Simulation summary

When NbNi₇ [Fm3̄m] is calculated with DFT-r2SCAN (remark: doubtful: it includes the strain energy of another functional's geometry), the formation energy is -0.05 eV/atom. We ran PET-OMat-S (machine-learned potential) on Zr₃Pt₄As₄ [I4̄2m] and found that its elastic constant C44 is 38.00 GPa, its Poisson's ratio (Hill average) is 0.356, its longitudinal speed of sound in a polycrystal is 3.985 km/s, its transverse speed of sound in a polycrystal is 1.883 km/s and its elastic Debye temperature is 227.3 K. When RhIn3 [Pnma] is calculated with optB88-vdW, the density of states within about 0.4 eV of the Fermi level is 0.433 states/eV per atom. When In2Al3N5 [C2/m] (-1% biaxial strain in the (001) plane) is calculated with DFT-r2SCAN, the longest distance from Al to its first shell of neighbours is 2.316 Å and the strain normal to the (001) plane is 0.897 %. We ran OFR2 on PtCuPTe₂ [Cmc2₁] ((100) biaxial strain, ε = -1%) and found that its density of states within about 0.2 eV of the Fermi level is 0.214 states/eV per atom. We ran DFT-HSE06 on HfCo4Ge3 [I4/mmm] (remark: doubtful: it relaxed to a cell whose proportions differ from the given one's by over 8%) and found that its density of states within about 0.2 eV of the Fermi level is 0.208 states/eV per atom, its spin polarisation near the Fermi level is 56.61 % and its largest spin moment on one atom is 1.252 μB. We ran DFT-HSE06 on SrInAlS₄ [P4/nbm] and found that its calculated band gap is 3.27 eV. When SnGeSeTe [Pmmm] is calculated with PET-MAD-S 1.6 (machine-learned potential), the bulk modulus is 47 GPa. When ScSb [P2₁3] is calculated with DFT-PBEsol, the bulk modulus is 76 GPa. Measurements on ScSb (Fm-3m) find a bulk modulus of 58 GPa (powder, synchrotron X-ray diffraction under pressure). We ran PET-MAD-S 1.6 (machine-learned potential) on In₃B₄N₆As [R3m] and found that its formation energy is 0.02 eV/atom. When ErZrBi [P4/nmm] (at a pressure of 4.5 GPa) is calculated with DFT-PBEsol, the volume is 24.9 Å³/atom. When Cr₄Ga [I4/m] is calculated with PET-OMat-S (machine-learned potential), the lowest optical phonon at the zone centre (negative if imaginary) is 198.8 cm⁻¹. We ran DFT-r2SCAN on FeAu₈ [I4/mmm] and found that its net magnetic moment is 0.36 μB/atom. We ran DFT-PBEsol on AuSbTe₂ [Amm2] and found that its volume is 26.2 Å³/atom. When Ti₂W₂AgCu₅ [P4mm] is calculated with DFT-r2SCAN, the formation energy is 0.14 eV/atom. When C₄H₁₂P₁₀S₈ [P1̄] is calculated with rVV10 (remark: without LO-TO splitting), the highest zone-center phonon frequency is 2594 cm-1. When L12 PtNi₃ [Pm3̄m] (+2.4% [110]/[001] shear strain) is calculated with PET-OMat-S (machine-learned potential), the energy relative to the unstrained cell is 2.561 meV/atom and the shear stress is 2.821 GPa. When HfFe₂ [Fd3̄m] (moments aligned ↑↑↓↓) is calculated with DFT (LDA), the net magnetic moment is 0.00 μB/atom. Measurements on HfFe2 (MgCu2 type, Fd-3m) find a saturation moment per atom of 0.973 μB. We ran PBEsol+D3 on C₁₈H₁₂N₂S₂ [C2] (remark: doubtful: it includes the strain energy of another functional's geometry) and found that its formation energy is 0.08 eV/atom. When SiGeO₄ [P2₁] is calculated with DFT-HSE06, the calculated band gap is 5.89 eV. When CuNbO₃ [P2₁/c] ((100) biaxial strain, ε = +0.8%) is calculated with DFT-PBEsol, the median energy of the optical transitions is 3.107 eV, the energy relative to the unstrained cell is 0.609 meV/atom and the mean in-plane stress, positive in tension is 1.112 GPa. We ran SevenNet-l3i5 (machine-learned potential) on MnCo₇ [Fm3̄m] and found that its bulk modulus is 153 GPa. We ran optB86b-vdW on Sc₂PSe [Pmmn] and found that its volume is 19.3 Å³/atom. We ran DFT-HSE06 on CaSbO3 [C2/m] and found that its calculated band gap is 2.17 eV.